First-principles data

Nb₂CN (Imm2) (under biaxial strain of -1.5% in the (010) plane) was studied in PBE, where its density of states within about 0.2 eV of the Fermi energy equals 0.501 states/eV per atom, its average Fermi velocity equals 3.489 10⁵ m/s, its energy relative to the unstrained structure equals 11.16 meV per atom and its average in-plane stress (tensile positive) equals -10.71 GPa.

Within PBEsol, Co₂Ge (Pnma) (under biaxial strain of -2% in the (010) plane) is found to have a lattice parameter a of 4.861 angstrom, a unit-cell parameter b of 3.853 angstrom, a cell length c of 7.005 angstrom, a calculated density of 9.645 g/cc, a ⟨dNN⟩ of 2.351 angstrom and a min. Co–1NN distance of 2.331 angstrom. Experimentally, Co2Ge (orthorhombic Co2Si-type, Pnma) has a = 5.02, b = 3.82, c = 7.26 Å (XRD, on the paper's own axes). Experimentally, unstrained Co2Ge (hexagonal, P63/mmc) has a density of 8.91 g/cm³.

Within PBE, TiWO5 (I4mm) (remark: doubtful) is found to have a CBM effective mass of 0.39 mₑ.

Within PET-OMAD-S (machine-learned potential), BiCa₄As (I4mm) (remark: without LO-TO splitting) is found to have a highest-frequency Γ mode without LO–TO splitting of 228 1/cm.

BiTe (P-3m1) was studied in PBE+D3(BJ), where its volume per atom equals 33.5 Å3/atom. As measured, it has a volume of 33.94 Å³/atom (diffraction).

Within r²SCAN, SnGe (F-43m) is found to have a volume per atom of 28.8 Å3/atom.

Within SevenNet-0+D3(BJ) (machine-learned potential), ordered Cd₀.₅Hg₀.₅S₀.₅Te₀.₅ (P3m1) ([0001] axis strained uniaxially by -0.5%) is found to have a lowest zone-center optical phonon frequency (negative if imaginary) of 22.43 1/cm.

TaAlO₄ (P4̄m2) was studied in MACE-MPA-0 (machine-learned potential), where its volume per atom equals 10.2 Å3/atom. Experiment gives TaAlO4 (C2/m) a volume of 11.73 Å³/atom (diffraction).

ordered Ga₀.₂₅Al₀.₇₅N (P4̄m2) (under an applied pressure of 15 GPa) was studied in PBEsol (remark: without LO-TO splitting), where its highest-frequency Γ mode without LO–TO splitting equals 872 1/cm.

ordered Si₀.₅Ge₀.₅O₂ (Cmmm) ([001] axis strained uniaxially by +1.5%) was studied in PBE (remark: without LO-TO splitting), where its highest-frequency Γ mode without LO–TO splitting equals 842 1/cm.

Within PBEsol, orthorhombic Ca₂Si (ε = -3% along [010], all other strain components zero) is found to have a ⟨dNN⟩ of 2.982 angstrom, a min. Ca–1NN distance of 2.919 angstrom and a longest Ca bond length in the first coordination shell of 3.160 angstrom.

Al₂InSc₃N₆ (Cm) (+1.5% (001) biaxial strain, out-of-plane dimension fixed) was studied in PBEsol, where its energy relative to the unstrained structure equals 7.782 meV per atom and its average in-plane stress (tensile positive) equals 7.697 GPa.

Within PBEsol+D3(BJ), wurtzite BP (under biaxial strain of -2% in the (0001) plane) is found to have a computed direct gap Eg,dir of 2.753 eV. Experiment gives BP (F-43m) a smallest direct gap of 4.25 eV (film, photo- and electroreflectance).

Within PBEsol, NiPdCoFe (Pmmm) ([010] axis strained uniaxially by -3%) is found to have a volume per atom of 11.7 Å3/atom.

ZrSi₃O₈ (C222) was studied in MACE-MPA-0 (machine-learned potential), where its volume per atom equals 10.2 Å3/atom.

Within r²SCAN, ordered Cr₂Ga₀.₅In₀.₅C (P6̄m2) is found to have a density of states within about 0.2 eV of the Fermi energy of 0.805 states/eV per atom.

Sc₂MgGeO₆ (P4/mmm) was studied in B3LYP, where its computed direct gap Eg,dir equals 3.747 eV.

HfZrNb2N4 (P2/m) was studied in SevenNet-0 (machine-learned potential), where its volume per atom equals 11.5 Å3/atom.

GaScLa₂O₆ (Fm3̄m) (under an applied pressure of 15 GPa) was studied in vdW-DF-C09, where its computed band gap equals 3.07 eV.

Within vdW-DF-C09, PtHfS₄ (P2/m) (under biaxial strain of +1% in the (100) plane) is found to have a volume per atom of 19.8 Å3/atom.

Within r²SCAN+D3(BJ)-ATM, BN (F4̄3m) is found to have a static εr of 6.9. In the lab, it shows a static permittivity of 7.1 (cubic, 300 K, IR reflectivity).

Within PBE+D3(BJ), ordered Hf₀.₅Zr₀.₅S₂ (P3̄m1) (under biaxial strain of -1.6% in the (0001) plane) is found to have a volume per atom of 21.1 Å3/atom.

RbAsF₆ (R3̄) was studied in SevenNet-l3i5 (machine-learned potential), where its formation energy equals -2.48 eV/atom.

HfCs₂Br₃I₃ (R3m) was studied in HSE06@PBE, where its computed direct gap Eg,dir equals 3.598 eV.